Dy5Cd [Cmmm, No. 65]
functional: r2SCAN
density: 8.79 g/cm³
states at Fermi level: 1.09 per eV per atom

LaPd8Cu4 [I4/mmm]
functional: r2SCAN
energy of formation: -0.35 eV per atom

Na2SnSi3O9 [P63/m, No. 176]
functional: HSE06
net moment: 0.00 μB per atom

ScSbO4 [Cmmm, No. 65]
functional: the study of doping limits (r²SCAN, against HSE06's band edges)
n-type doping limit below the conduction-band bottom: -0.10 eV
p-type doping limit above the valence-band top: 1.77 eV
lower doping limit: -0.10 eV

alacranite (As8S9), P_S center
functional: r²SCAN+rVV10, against HSE06's band edges
defect's donor level, below the conduction-band bottom: 1.48 eV
defect's acceptor level, above the valence-band top: 1.40 eV
defect's deepest level, from the nearer band edge: 0.99 eV

CdBe4Te5 [I-4m2, No. 119], Ge_Te center
functional: r²SCAN+rVV10, against HSE06's band edges
defect's acceptor level, above the valence-band top: 1.13 eV
defect's deepest level, from the nearer band edge: 1.13 eV

Y5Re2O12 [C2/m, No. 12]
functional: r2SCAN
density: 6.74 g/cm³
energy above competing phases: -15 meV/atom
cohesive energy: 6.86 eV/atom

lithium aluminium oxide [Pna21, No. 33], elements: metals
functional: r2SCAN
energy of the cheapest swap of two unlike atoms: 2.57 eV

Ba2PdGe3 [Fmmm, No. 69]
functional: r2SCAN
shear modulus: 31 GPa
Young's modulus: 79 GPa

CrB-type scandium monosilicide [Cmcm, No. 63]
functional: r²SCAN+rVV10
bulk modulus: 109 GPa

FeGaSi [I4mm, No. 107]
functional: r2SCAN
energy of formation: -0.03 eV per atom

Ca2ZnP2 [Cmc21, No. 36]
functional: r²SCAN+rVV10
energy of formation: -1.16 eV per atom

Ba2TiO4 [I4/mmm], (001) surface
functional: r2SCAN
ionization potential: 3.37 eV

WC-type molybdenum monophosphide
functional: r²SCAN+rVV10
volume: 14.3 Å³ per atom
measured: volume = 14.35 Å³/atom (diffraction)

B3 beryllium monosulfide
functional: r2SCAN
shear modulus: 70 GPa
Young's modulus: 169 GPa

alpha-titanium(10-11) slab [P63/mmc, No. 194]
functional: the study of adsorption in HSE06 (starting from r²SCAN's structures)
adsorption energy of H by HSE06: -1.40 eV
adsorption energy of OH by HSE06: -2.808 eV
adsorption energy of H less that of OH by HSE06: 1.40 eV